First-principles data

1. tetragonal Al5CuMoW (P4/mmm), W_Al^{0} (next to 8 Al and 4 W), 32 atoms per supercell: DFT (PBEsol) mean radial shift ⟨Δr⟩ of the defect's first neighbours (negative if inward) -0.002 Å, largest host-atom relaxation distance 0.020 Å
2. orthorhombic Mo2NbS8W (Pmm2), Sb_Mo (site 1 of 2), 1 out of 4: rev-vdW-DF2 electronic density of states near the Fermi level (within about 0.4 eV) 0.209 states/eV per atom
3. monoclinic Ge2Si2TiZr (C2), (100)-oriented surface, 6.6 Å thick film: DFT-LDA workfunction 4.3 eV
4. ClK, Cu_K, 1 out of 16: r2SCAN meta-GGA mean dopant-site bond length (CN = 6) 2.905 Å, relative variation of the volume per atom -1.877 %
5. Ge7C (P-3m1), B substituting for C, 16.7% B: DFT (PBEsol) a 3.820 Å, unit-cell edge length c 25.51 Å, mean dopant-site bond length (CN = 4) 2.251 Å, relative variation of the volume per atom 0.081 %
6. cubic ordered Ge0.125Si0.875 (P-43m), V_Si^{0} (next to 1 Ge and 3 Si), 32 atoms per supercell: DFT (PBE) (remark: doubtful: the moment doesn't fit the electron count, so bands are partly filled on this k-mesh) net spin magnetic moment per cell 0.518 Bohr magnetons, largest local spin magnetic moment μ_spin 0.044 Bohr magnetons
7. L1₀-ordered AgAu: PET-MAD-S 1.6 (machine-learned potential) G_VRH 27.66 GPa, Young's modulus E in the Hill approximation 76.25 GPa, enthalpy of mixing ΔH_mix with respect to pure Fm-3m gold and Fm-3m silver -51.97 meV per atom
8. Ruddlesden-Popper Ba2O4Pb (I4/mmm): PBE0@PBE calculated bandgap energy 3.2 eV [experiment: optical gap 1.45 eV (from a Tauc plot, at an unstated temperature, by diffuse reflectance, on a powder)]
9. D0a Ni3Ta, (001)-oriented surface, 4.5 Å thick film: r2SCAN meta-GGA mean distance to the closest neighbouring atom 2.447 Å, distance between the top and bottom atomic planes of the slab 2.589 Å, shortest interatomic distance 2.431 Å
10. tetragonal AsGaIn2P2 (P4mm): PET-OMAD-S (machine-learned potential) highest Γ-point phonon frequency of the simulation cell 300.9 cm⁻¹, mixing enthalpy with respect to P4mm In3AsP2 and P4mm Ga3AsP2 41.77 meV per atom
11. hexagonal AgCd (P-6m2), (11-20)-oriented surface, 7.5 Å thick film: PBE+D3 (remark: doubtful) electronic density of states near the Fermi level (within about 0.2 eV) 0.422 states/eV per atom
12. NiAl3 (C2/m): DFT (PBEsol) a 8.856 Å, unit-cell parameter b 2.797 Å, unit-cell edge length c 4.599 Å, theoretical density 4.164 g/cm^3, mean distance to the closest neighbouring atom 2.564 Å, cell angle beta (conventional cell) 102.2 deg [experiment: NiAl3 (ε, Pnma): density 3.95 g/cm³]
13. SrCd2P2 (P-3m1), (0001) surface, 14.6 Å film: DFT (PBE) calculated E_g (direct) 0.700 eV [experiment: SrCd2P2 (P-3m1): band gap 1.29 eV (a direct gap, at 298 K, by photoluminescence, on a powder)]
14. trigonal ordered Ge0.875Si0.125 (P3m1), V_Ge^{0} (site 2 of 7), 32-atom supercell, Si-rich conditions: MACE-MPA-0 (machine-learned potential) ΔE_f 1.8 eV
15. Bi2Sb2SeTe5, I substituting for Te (next to 1 Bi and 2 Sb) in a sheet, 10% I: DFT (PBE) (remark: doubtful) workfunction 4.2 eV
16. tetragonal BaBiCa2N (P4/mmm): DFT (PBEsol) mean atomic volume 27 Å^3/atom
17. tetragonal CuO2Sn (P4mm), 2D slab, thickness 1 layer: LDA+U (remark: doubtful) electronic density of states near the Fermi level (within about 0.2 eV) 0.251 states/eV per atom
18. cubic ordered GaAs0.25P0.75 (P-43m): PET-MAD-S 1.6 (machine-learned potential) incompressibility 73 GPa
19. triclinic Ge6PbSi4Sn (P1): PBE+SOC (remark: doubtful: it includes the strain energy of another functional's geometry) enthalpy of formation 0.1 eV per atom
20. O2Ti, (110)-oriented slab, approx. thickness 10 Å, Se instead of the outermost O: HSE03 calculated bandgap energy 0.0 eV
21. rhombohedral HfI2N2Zr (R3m): PBE+D3(BJ) softest optical mode frequency at q = 0 (negative if unstable) 64.06 cm⁻¹
22. AgAl, (11-20)-oriented slab, approx. thickness 9 Å, In instead of the outermost Al: DFT (PBE) workfunction 3.9 eV
23. orthorhombic ordered Hf0.5Ti0.5Si (Pmc2_1), (010)-oriented surface, 15.3 Å thick film: vdW-DF-cx workfunction 3.7 eV
24. Ga2S3 (Imm2), (100) surface, 9.1 Å film: HSE06 hybrid DFT calculated E_g (direct) 3.078 eV [experiment: bulk Ga2S3 (monoclinic, Cc): band gap 3.05 eV (single crystal, 300 K, thermoreflectance)]
25. trigonal ordered In0.5Ga0.5N (P3m1), N_i^{0}, 36 atoms per supercell: DFT (PBE) calculated E_LUMO − E_HOMO 0.000 eV
26. In2Al4NP5 (P1), neutral P-on-Al antisite (site 3 of 4), 24-atom cell: r2SCAN meta-GGA net spin magnetic moment per cell 0.053 Bohr magnetons, largest local spin magnetic moment μ_spin 0.004 Bohr magnetons
27. tetragonal IrMn (P4/mmm): DFT (PBE) net magnetization 0.5 μ_B/atom
28. ordered In0.5Al0.5N, (11-20)-oriented slab, ≈8-Å-thick layer, indices in the ordered crystal's lattice basis: DFT (PBEsol) conduction band minimum below the vacuum level 4.3 eV
29. orthorhombic O5Ta2 (Cmmm), (010)-oriented surface, 19.5 Å thick film: PW91 conduction band minimum below the vacuum level 4.7 eV [experiment: O5Ta2 (phase not stated): electron affinity 3.3 eV]
30. cubic ordered LiMg0.75Hg0.25 (Im-3m): DFT (PBE) mean atomic volume 19 Å^3/atom
31. orthorhombic ordered Hf0.25Zr0.75O2 (Immm), (001)-oriented surface, 10.4 Å thick film: r2SCAN meta-GGA calculated bandgap energy 3.1 eV
32. tetragonal F4GaK (I-4m2), (100)-oriented surface, 3.7 Å thick film: DFT (PBEsol) (remark: doubtful: the pseudopotential, basis or grid may have caused an error) mean distance to the closest neighbouring atom 2.052 Å, shortest interatomic distance 1.869 Å